| crystal | symmetry | system | theory | remark | result | measured |
|---|---|---|---|---|---|---|
| La2CrAlO6 (lanthanum chromium aluminum oxide) | #123 | - | GGA-PBEsol | not the ground state | elastic Debye temperature 636.9 K | - |
| SrCuSb (strontium copper antimonide) | #194 | - | HSE | - | volume 26 Å³ per atom | - |
| InAgTeSe | #10 | - | r²SCAN | - | density 6.879 g/cm³; mean distance to the nearest neighbour 2.778 Å; lattice constant a 7.009 Å; lattice constant b 4.166 Å; lattice constant c 7.117 Å; β of the conventional cell 94.19 ° | - |
| RuAl3 | P63/mmc | -2% biaxial strain in the (11-20) plane | r²SCAN | doubtful | energy relative to the unstrained cell 12.28 meV/atom | - |
| intermetallic PtTi4Al5 | #83 | +2.4% strain along [001], no Poisson relaxation | EAM (force field) | doubtful: it relaxed to a cell whose proportions differ from the given one's by over 8% | energy relative to the unstrained cell 3.984 meV/atom; uniaxial stress, positive in tension 2.817 GPa | - |
| intermetallic V15Co | #65 | - | r²SCAN | - | density of states within about 0.4 eV of the Fermi level 1.375 states/eV per atom | - |
| C14H4Se12 | P21 | - | r2SCAN+D3(BJ) | - | formation energy 0.5 eV per atom | - |
| C5FeO5 | C2/c | at 1.5 GPa | HSE06+D3 | - | volume 14 Å³ per atom | C5FeO5 (C2/c) at ambient pressure: volume = 16.01 Å³/atom (diffraction) |